Simulation summary

Mg3Si6As8 [P4332] by r²SCAN → V<sub>zz</sub>(Si) 3.05 ×10²¹ V/m², (V<sub>xx</sub> − V<sub>yy</sub>)/V<sub>zz</sub> at the Si site 0.98
IrPtB [P2<sub>1</sub>/m] by r²SCAN → average Ir Bader charge -0.22 e, average Pt Bader charge -0.24 e, average B Bader charge 0.45 e
CuC<sub>6</sub>H<sub>8</sub>O<sub>4</sub>·2H<sub>2</sub>O [P-1] by r2SCAN+rVV10 → volume per atom 7.9 Å³ per atom [experiment: volume 8.52 Å³/atom (293 K, diffraction)]
Ti4HgCdN2 [P-6m2] by r²SCAN → unscreened intraband plasma energy 3.93 eV, minimum unscreened ħω_p over polarizations 3.28 eV, lowest-energy plasmon 14.18 eV, solar absorptance at zero transmittance 46 %, T<sub>lum</sub> (film thickness 10 nm) 22 %, spectral extent of optical hyperbolicity 0.00 eV
LiEuGaF<sub>6</sub> [P-31c] by r2SCAN shifted to the HSE06 gap → index of refraction at 589 nm for light polarized perpendicular to the c-axis 1.48, refractive index at 589 nm for light polarized along c 1.49
PbBi<sub>4</sub>S<sub>7</sub> [Cm] by r2SCAN shifted to the HSE06 gap + SOC → calculated blueshift of the absorption onset from the bandgap 0.21 eV, direct absorption onset at α = 10 μm⁻¹ 1.68 eV, coefficient of direct absorption for 589 nm light 30 per μm, ideal PCE at 0.5 μm absorber thickness (direct transitions only) 22.9 %
Cs<sub>2</sub>GeS<sub>3</sub> [C2/m] by r2SCAN+rVV10 shifted to the HSE06 gap → direct absorption onset at α = 1 μm⁻¹ 3.84 eV, calculated blueshift of the absorption onset from the bandgap 0.29 eV, direct absorption onset at α = 10 μm⁻¹ 4.33 eV, coefficient of direct absorption for 589 nm light 0.00 per μm, ideal PCE at 0.5 μm absorber thickness (direct transitions only) 0.3 %
TlBe<sub>2</sub>CrF<sub>8</sub> [R-3] by r2SCAN+U → mean atomic spin moment of chromium including its induced spin density 3 μ_B
Ir7Al [Fm-3m] by r²SCAN → orbital-resolved DOS at E<sub>F</sub> for Ir 5d (eV⁻¹ per Ir atom) 0.64, orbital-resolved DOS at E<sub>F</sub> for Al 3p (eV⁻¹ per Al atom) 0.12
TlMnBr<sub>2</sub>F [P4/mmm] by HSE → max abs(m) in Mn atomic spheres 4.08 μ_B
Hf<sub>2</sub>ON<sub>2</sub> [P1] by r2SCAN shifted to the HSE06 gap → refractive index at 589 nm for light polarized at 38° to a 2.57, index of refraction at 589 nm for light polarized 17° from the c-axis 2.60, n (λ = 589 nm, E at 28° to b) 2.61
ZrTiCo<sub>4</sub> [F-43m] by r²SCAN → G-modulus 75.5 GPa, Young's modulus (Y) 197 GPa, Poisson ratio 0.31, density ρ 7.83 g/cc, inverse volume compressibility 170 GPa, universal elastic anisotropy index 0.27
Ti<sub>2</sub>FeCo<sub>2</sub>IrAl<sub>2</sub> [P-4m2] by r²SCAN → G-modulus 108 GPa, Young's modulus (Y) 272 GPa, Poisson ratio 0.25, density ρ 8.36 g/cc, inverse volume compressibility 184 GPa, universal elastic anisotropy index 0.39
Ag<sub>3</sub>Ni<sub>3</sub>PtO<sub>8</sub> [C2/m] by r2SCAN+U → G-modulus 29.0 GPa, Young's modulus (Y) 80.4 GPa, Poisson ratio 0.39, density ρ 7.25 g/cc, inverse volume compressibility 115 GPa, universal elastic anisotropy index 10
SOBr<sub>2</sub> [Pca2<sub>1</sub>] by r2SCAN+rVV10 → closest S–O contact distance 1.45 angstrom, closest S–Br contact distance 2.26 angstrom
Na<sub>3</sub>Tl<sub>3</sub>MnBr<sub>8</sub> [R-3m] by r2SCAN+U+rVV10 → effective mass of electrons 0.60 m_0